DFT results

Ag2ReI6 (space group P-62m) / r2SCAN+rVV10 / mean atomic volume: 33.1 Å³/atom
YZnInTe3 (space group Cmcm) / r2SCAN+rVV10 (remark: the crystal is unstable) / energy required to release Te as the elemental solid: 0.44 eV per Te atom
CoVO3 (space group P-1) / r2SCAN+U / total magnetic moment per atom: 0.00 μ_B/atom
lanthanum diiodide (LaI2) (space group P-3m1), spin polarisation off / r2SCAN+rVV10 / ρ_calc: 5.46 g/cc / cohesive energy per atom: 3.96 eV/atom / Fermi-level density of states: 0.703 per eV per atom
α-lithium aluminate (space group R-3m) / PBE0 / calculated minimum direct band gap: 9.32 eV / ρ_calc: 3.43 g/cc / energy relative to competing phases: -82 meV per atom [measured: density = 3.401 g/cm³ (α)]
RbLiPt (space group P6_3/mmc) / r2SCAN meta-GGA / ρ_calc: 5.94 g/cc / energy relative to competing phases: 317 meV per atom / cohesive energy per atom: 2.78 eV/atom
U2Cr (space group P6/mmm), spin polarisation off / r2SCAN meta-GGA / compression modulus: 199 GPa
barium titanium sulfide (BaTiS3) (space group Cmc2_1) / r2SCAN meta-GGA / mean atomic volume: 23.3 Å³/atom [measured: BaTiS3 (P63/mmc): volume = 22.92 Å³/atom (diffraction)]
Ca3La2Os (space group P4/mmm) / r2SCAN meta-GGA / enthalpy of formation: 0.00 eV/atom
Sr5Ge3 (space group I4/mcm) / DFT (PBE) / mean atomic volume: 33.2 Å³/atom [measured: volume = 32.61 Å³/atom (298 K, diffraction)]
ordered LiCd0.5Zn0.5P (space group P3m1) / HSE06 hybrid DFT / calculated band gap: 1.57 eV
NiCrSiO5 (space group C2/c) / r2SCAN+U / largest site-resolved magnetic moment: 1.74 μ_B / magnetic polarization J: 0.00 T / energy of the lowest non-ferromagnetic order relative to the ferromagnetic state: -33 meV per magnetic atom
BiAu3S3 (space group R3c) / r2SCAN+D4 / mean atomic volume: 22.7 Å³/atom
RaCd2As2 (space group P-3m1) / HSE06 hybrid DFT / enthalpy of formation: -0.69 eV/atom
NaCrF4 (space group Fdd2) / r2SCAN+U / largest site-resolved magnetic moment: 2.33 μ_B / magnetic polarization J: 0.00 T / energy of the lowest non-ferromagnetic order relative to the ferromagnetic state: -2 meV per magnetic atom
Bi6Cr2O15 (space group Ccc2) / r2SCAN+rVV10 / compression modulus: 44 GPa